When YNbO4 (yttrium niobate) in P-4m2, no. 115 is calculated with PBEsol (remark: doubtful), the hole effective mass (harmonic mean over directions) is 1.373 m_0.
We ran vdW-DF-cx on In3GaN3As in Amm2, no. 38 (remark: doubtful: it includes the strain energy of another functional's geometry) and found that its enthalpy of formation is -0.01 eV atom⁻¹.
When HfZr2TaN4 in P4mm, no. 99 is calculated with PBE, the density ρ is 10.65 g cm⁻³, the average nearest-neighbour interatomic distance is 2.239 Å, the unit cell dimension a is 3.206 Å, the cell parameter along the c axis is 9.069 Å and the average nearest-neighbor distance at the 6-coordinate Ta site is 2.257 Å.
We ran LDA on CaSn3Se2S2 in P4/mmm, no. 123 (-2% biaxial strain in the (001) plane) and found that its average volume per atom is 23.4 A^3/atom.
We ran GW (G0W0 from PBE) on cubic diamond (carbon) and found that its theoretical Eg (direct) is 7.337 eV. In the lab, C (Fd-3m) shows a smallest direct gap of 7.3 eV (diamond, Γ25'v to Γ15c).
When WVN2 in P4/mmm, no. 123 is calculated with MACE-MPA-0 (machine-learned potential), the enthalpy of formation is -0.50 eV atom⁻¹.
When Mo2CrN3 in P-6m2, no. 187 is calculated with PET-OMat-S (machine-learned potential), the enthalpy of formation is -0.45 eV atom⁻¹.
We ran EAM (force field) on dhcp copper and found that its average volume per atom is 11.8 A^3/atom. In the lab, Cu (Fm-3m) shows a volume of 11.60 Å³/atom (diffraction).
When Y2ScGaN4 in R-3m, no. 166 is calculated with r2SCAN, the hole effective mass (harmonic mean over directions) is 0.595 m_0.
We ran PBE0 on SrTiO3 (strontium titanate) in R3m, no. 160 and found that its theoretical Eg (direct) is 4.506 eV. Measurements on SrTiO3 (perovskite, Pm-3m) find a smallest direct gap of 3.75 eV (ellipsometry).
We ran HSE06 on W4S3Se3Te2 in P3m1, no. 156 and found that its theoretical electronic band gap is 0.90 eV.
When ferroelectric orthorhombic hafnium oxide (-2.4% uniaxial strain along [010]) is calculated with PBEsol, the strain energy per atom is 6.333 meV/atom and the uniaxial stress σ (positive in tension) is -7.565 GPa.